| Crystal | Symmetry | Case | Theory | Remark | Result | observed |
|---|---|---|---|---|---|---|
| rhombohedral ordered Hg0.5Zn0.5S | R3m | - | Stillinger-Weber (force field) | without LO-TO splitting | maximum zone-center phonon frequency (no LO-TO splitting) 450 cm-1 | - |
| trigonal Nb2ReSe4Te2 | P3m1 | - | rev-vdW-DF2 | - | volume per atom 23 Å3/atom | - |
| Fe2Ni9Pb | P4/mmm | on the lattice of Fe2Ni9Ge | BEEF-vdW | - | density of electronic states g(E) within roughly 0.4 eV on either side of the Fermi level 0.800 states/eV per atom; DOS spin polarization near E_F -46.48 %; max. atomic spin moment m_s 2.876 μ_B | - |
| orthorhombic FeRuPtAu5 | Pmm2 | - | r²SCAN | - | polycrystalline longitudinal sound velocity 3.569 km/s; polycrystalline transverse sound velocity 1.408 km/s; elastic Debye temperature θ_D 187.5 K | - |
| tetragonal BeAg2GeO4 | I-4 | - | HSE | - | calculated E_g 2.2 eV | - |
| rhombohedral SnGeSc4S8 | R3m | on the lattice of SnGeSc4Se8 | r²SCAN | - | calculated E_g 1.5 eV | - |
| PdCuAu6 | I4/mmm | - | PBEsol+DMFT | - | maximum long-time d-shell magnetic moment in the paramagnetic phase 0.000 μ_B; largest instantaneous d-electron local moment 0.611 μ_B; effective mass enhancement 1.006 | - |
| hexagonal KSnP | P6_3mc | - | GGA-PBEsol | doubtful | average electron effective mass 0.31 m₀ | - |
| orthorhombic Cu2CdGeS4 | Ama2 | - | HSE | doubtful: it includes the strain energy of another functional's geometry | enthalpy of formation -0.4 eV atom⁻¹ | - |
| D019 Ni3In | - | - | PBEsol+DMFT | - | maximum long-time d-shell magnetic moment in the paramagnetic phase 0.181 μ_B; largest instantaneous d-electron local moment 1.003 μ_B; effective mass enhancement 1.868 | - |
| cubic BaSrNb2O6 | Fm-3m | - | TASK | - | density of electronic states g(E) within roughly 0.2 eV on either side of the Fermi level 0.240 states/eV per atom | - |
| monoclinic NaSbTe2 | C2/c | - | LDA | - | compression modulus 29 GPa | - |
| monoclinic C4F12O5Sb2 | C2/c | at 4 GPa | PET-MAD-S 1.6+D3(BJ) (machine-learned potential) | - | volume per atom 11 Å3/atom | C4F12O5Sb2 (C2/c) at ambient pressure: volume 14.76 Å³/atom (diffraction) |
| hexagonal Ti3Se4Te2 | P-6m2 | on the lattice of Mo3Se4Te2 | mTASK | - | density of electronic states g(E) within roughly 0.2 eV on either side of the Fermi level 0.478 states/eV per atom | - |
| monoclinic C2H4N2S2 | P2_1/c | at 2 GPa | HSE06+D3(BJ) | - | calculated smallest direct gap 3.277 eV | - |
| orthorhombic MnFe3C4 | Pmm2 | on the lattice of MnFe3B4 | HSE | doubtful: a control may not isolate what it is meant to, or may not be quite as described | density of electronic states g(E) within roughly 0.2 eV on either side of the Fermi level 0.300 states/eV per atom; DOS spin polarization near E_F 36.54 %; max. atomic spin moment m_s 2.901 μ_B | - |
| trigonal Zr3VIn2C2 | P3m1 | - | SevenNet-l3i5 (machine-learned potential) | - | softest optical mode frequency at q = 0 (negative if unstable) 45.46 cm-1 | - |
| rhombohedral MnZrO3 | R3c | +1.5% biaxial strain in the (0001) plane, other dimensions held | LDA | - | max. atomic spin moment m_s 4.673 μ_B | - |
| AlN | F-43m | at 3 GPa | SCAN+rVV10 | doubtful | hole effective mass m_h* harmonically averaged over directions 0.691 m₀ | - |
| rhombohedral V4TiC5 | R-3m | +2% biaxial strain in the (0001) plane | HSE | - | volume per atom 9 Å3/atom | - |
| tetragonal Au2MnSiSe4 | I-42m | - | optB86b-vdW | - | magnetization M 0.6 μ_B/atom | - |
| tetragonal Ni12AlSi3 | P4/mmm | - | PBEsol+SOC | - | density of electronic states g(E) within roughly 0.4 eV on either side of the Fermi level 0.802 states/eV per atom | - |
| tetragonal CdBe2HgTe4 | I-42m | - | r²SCAN | - | average electron effective mass 0.27 m₀ | - |
| zinc-blende WC | - | - | LDA | - | reflectivity R(λ = 589 nm) 53.14 %; index of refraction at 589 nm 3.592; Im(ñ) at 589 nm 3.094; index of refraction at 193 nm 1.422; Im(ñ) at 193 nm 2.069 | - |
| triclinic Cd2HgZnS4 | P1 | - | Stillinger-Weber (force field) | - | compression modulus 66 GPa | - |
| tetragonal Zr6C2O | P4_2/mnm | - | CHGNet 0.3.0 (machine-learned potential) | - | C11 84.61 GPa; C12 176.7 GPa; C13 118.0 GPa; C33 195.2 GPa; C44 30.92 GPa | - |
| hexagonal Kr | P6_3/mmc | - | r2SCANh | - | calculated E_g 8.8 eV | Kr (solid): band gap 11.6 eV (ionization to conduction band bottom) |
| calcite-type MnCO3 | - | -2% uniaxial strain along [0001] | r²SCAN | - | volume per atom 10 Å3/atom | unstrained MnCO3 (R-3c): volume 10.28 Å³/atom (diffraction) |
| trigonal MgCdHg2Se4 | P3m1 | - | r2SCANh | - | calculated E_g 0.6 eV | - |
| rhombohedral Ca4ZnS5 | R-3m | on the lattice of Ca4ZnSe5 | HSE | - | calculated smallest direct gap 3.136 eV | - |
| tetragonal V2CoIrSi2 | P-4m2 | -1% uniaxial strain along [110] | HSE | - | calculated E_g 1.2 eV | - |
| monoclinic Mo3ReSe4Te4 | Pm | - | LDA | doubtful: it includes the strain energy of another functional's geometry | enthalpy of formation -0.4 eV atom⁻¹ | - |